Calculated properties

## Cs3CoF6 in Fm-3m
SevenNet-0 (machine-learned potential) results
remark: not the ground state
atomic volume: 21.1 Å^3/atom

## orthorhombic AgBiSCl2 in Cmcm
DFT-PBE results
atomic volume: 25.3 Å^3/atom
measured: volume 24.02 Å³/atom (diffraction)